First-principles data

LDA run on In₃Al₂P₂As₃ in R3m, rhombohedral finished: computed direct band gap = 0.294 eV
r2SCAN+D3(BJ) run on Mg2HfO4 in C2/m finished: computed direct band gap = 4.451 eV
HSE06 run on MgHgZnS3 in P3m1 finished: computed direct band gap = 1.760 eV
HSE06 run on ScAlN₂ in P4/mmm, tetragonal, (001) biaxial strain, ε = +2.4% finished: computed direct band gap = 1.896 eV, total energy per atom referenced to zero strain = 14.93 meV per atom, half-trace of the in-plane stress tensor (compression negative) = 9.604 GPa
DD-PBE0 run on Li2ZnGeTe4 in I-42m finished: computed direct band gap = 1.298 eV
r2SCAN run on Cd3Hg2Se5 in R3m, +0.5% biaxial strain in the (10-10) plane finished: computed direct band gap = 0.160 eV
PBEsol run on Ba₂AuAs in R3̄m, rhombohedral, lattice fixed to that of Ba₂AuP finished: computed direct band gap = 0.428 eV
HSE06 run on CdZnSi₂As₄ in I4̄, tetragonal, (100) biaxial strain, ε = +1% finished: computed direct band gap = 1.602 eV, total energy per atom referenced to zero strain = 1.587 meV per atom, half-trace of the in-plane stress tensor (compression negative) = 1.101 GPa
HISS+SOC run on MgLi₂SiSe₄ in I4̄2m, tetragonal finished: computed direct band gap = 3.892 eV
HSE06 run on Ga₂Al₃N₅ in I4/mmm, tetragonal, sheared by +2.4% between the [110] and [001] axes finished: computed direct band gap = 4.171 eV [observed: Al0.6Ga0.4N (alloy, wurtzite, P63mc): band gap = 4.72 eV (film, 295 K, optical transmission)]
r2SCAN run on full-Heusler Ba₂AuSb finished: computed direct band gap = 1.244 eV
OFR2 run on Tl₃TeBr in C2/m, monoclinic finished: computed direct band gap = 0.998 eV
TASK run on TiNH in F4̄3m, cubic finished: computed direct band gap = 1.038 eV
CAM-B3LYP run on Ga₂AsSb in Cm, monoclinic, +3% strain along the [100] axis, no transverse cell relaxation finished: computed direct band gap = 2.767 eV [observed: unstrained GaAs0.5Sb0.5 (alloy, F-43m): band gap = 0.81 eV]
r2SCAN run on GaAlB2Sb4 in Amm2 (remark: doubtful: the gap is so narrow that the bands may be crossed or inverted) finished: computed direct band gap = 0.107 eV
WC run on Ca₂SSe in R3m, rhombohedral, lattice fixed to that of Sr₂SSe finished: computed direct band gap = 2.576 eV
HSE06 run on rock-salt cadmium sulfide, +0.5% strain applied along the [110] axis finished: computed direct band gap = 2.698 eV [observed: unstrained CdS (wurtzite, P63mc): band gap = 2.42 eV (at Γ)]
r2SCAN run on GaAl₂P₂Sb in I4̄m2, tetragonal, -2.4% strain applied along the [001] axis finished: computed direct band gap = 1.234 eV
HISS run on carbon diselenide (CSe₂) in Cmce, orthorhombic, under an applied pressure of 6 GPa finished: computed direct band gap = 1.951 eV
optB88-vdW run on Zn₃In₂O₆ in R3m, rhombohedral, (0001) biaxial strain, ε = +1.5% finished: computed direct band gap = 0.736 eV [observed: unstrained Zn3In2O6 (lamellar, wurtzite-type ZnO slabs interspersed with InO3 lamella, R-3m): band gap = 2.6 eV]
DD-r2SCANH run on LiMg₂AlO₄ in I4̄2m, tetragonal finished: computed direct band gap = 8.291 eV
HSE06+D3 run on β-gallium(II) sulfide in P6₃/mmc, hexagonal, sheared by +1.2% between the [11̄00] and [0001] axes finished: computed direct band gap = 2.816 eV, total energy per atom referenced to zero strain = 0.058 meV per atom, stress in shear = 0.071 GPa [observed: unstrained GaS (P63/mmc): smallest direct gap = 3.05 eV]
r2SCAN run on SrGa₄O₇ in C2/c, monoclinic, +0.8% strain applied along the [001] axis finished: computed direct band gap = 3.230 eV
PBEsol run on GaAl2N3 in Imm2, at 9 GPa finished: computed direct band gap = 3.332 eV [observed: GaAl2N3 (alloy, P63mc): band gap = 4.87 eV (film, optical transmittance and reflectance)]
HSE06 run on CdZnSeTe in Pmm2, orthorhombic, (001) biaxial strain, ε = +3% finished: computed direct band gap = 1.485 eV
WC run on Cs₃AuI₂ in I4/mmm, tetragonal finished: computed direct band gap = 2.970 eV
r2SCAN run on MgCaTe₂ in P4/mmm, tetragonal finished: computed direct band gap = 1.310 eV
HSE06 run on cristobalite-type boron arsenate in I4̄, tetragonal, (110) biaxial strain, ε = -2.4% finished: computed direct band gap = 7.284 eV, total energy per atom referenced to zero strain = 6.527 meV per atom, half-trace of the in-plane stress tensor (compression negative) = -3.388 GPa
HSE06 run on CdZn₃S₃Te in P3m1, trigonal finished: computed direct band gap = 0.353 eV
HSE06 run on tantalum dioxyfluoride (TaO₂F) in Imma, orthorhombic finished: computed direct band gap = 4.126 eV [observed: TaO2F (perovskite-type with empty A site, Pm-3m): band gap = 4.1 eV (powder, diffuse reflectance)]
PBEsol run on Gd2S3-type Y2O3 in Pnma finished: computed direct band gap = 2.669 eV [observed: Y2O3 (Ia-3): optical gap = 5.61 eV (polycrystal, Tauc analysis of the UV absorption edge)]
DD-RSH-CAM run on InGa₅As₆ in P31m, trigonal finished: computed direct band gap = 1.069 eV